DFT results

Ge2O3H2 (R-3); HSE06@PBE; theoretical band gap Eg 6.0 eV
ordered In0.5GaAl0.5O3 (R3), uniaxial [1-100] strain of +0.5%; LDA; theoretical band gap Eg 2.6 eV
SnO2 (P3221); PBEsol; theoretical band gap Eg 1.8 eV [measured: SnO2 (P42/mnm): band gap 3.6 eV (300 K, optical)]
In2B2AsSb3 (Imm2), pressure: 0.5 GPa; r²SCAN+SOC; theoretical band gap Eg 0.0 eV
ZrTiMoC (P-6m2); r2SCAN; theoretical band gap Eg 0.0 eV
W3MoGeSi7 (Cm); WC; theoretical band gap Eg 0.0 eV
CaZrRh2In10 (Pmmm), -3.6% uniaxial strain along [001], other dimensions held; optB88-vdW; theoretical band gap Eg 0.0 eV
ScAgBr4 (P2/m); HSE06; theoretical band gap Eg 2.6 eV
BiGaPAs (P3m1); r²SCAN+D3(BJ); theoretical band gap Eg 0.0 eV
ordered PbS0.25Se0.5Te0.25 (C2/m), uniaxial [010] strain of -1%; HSE06; theoretical band gap Eg 0.8 eV
PbGeSeTe (P4/mmm); WC; theoretical band gap Eg 0.0 eV
ordered Ge0.5Si2.5N4 (I-4), [110] axis strained by +1.5%, remaining dimensions unchanged; RPBE; theoretical band gap Eg 3.7 eV
WMoS4 (P-6m2), +1.2% uniaxial strain along [11-20]; PBE0@PBE; theoretical band gap Eg 1.9 eV [measured: unstrained WMoS4 (alloy, P63/mmc): band gap 1.4 eV (photoluminescence at ambient conditions)]
ordered Ba0.5Sr0.5HfO3 (Fm-3m); HSE06@PBE; theoretical band gap Eg 5.4 eV
In5AlN6 (R3); HSEsol; theoretical band gap Eg 1.1 eV
Ru2ClBr5 (Amm2); PBE+D3(BJ); theoretical band gap Eg 0.0 eV
AgIn (P4/mmm), +1.2% biaxial strain parallel to (001); LDA; theoretical band gap Eg 0.0 eV
PbZnS2 (P3m1), in the PbZnSe2 lattice; GLLB-SC; theoretical band gap Eg 1.9 eV
Ag2CO3 (C2/m); HSE06@PBE; theoretical band gap Eg 1.9 eV [measured: Ag2CO3 (monoclinic, P21/m): band gap 2.5 eV]
rock-salt HfC; rVV10; theoretical band gap Eg 0.0 eV
SnPtS2Se2 (P3m1); PBE; theoretical band gap Eg 0.0 eV
W2HfCN2 (I4/mmm); LAK; theoretical band gap Eg 0.0 eV
WAsI (P-6m2); PBE+D3(BJ); theoretical band gap Eg 0.0 eV
cubic GaP; HSE06; theoretical band gap Eg 2.3 eV [measured: band gap 2.2 eV (zincblende, 300 K)]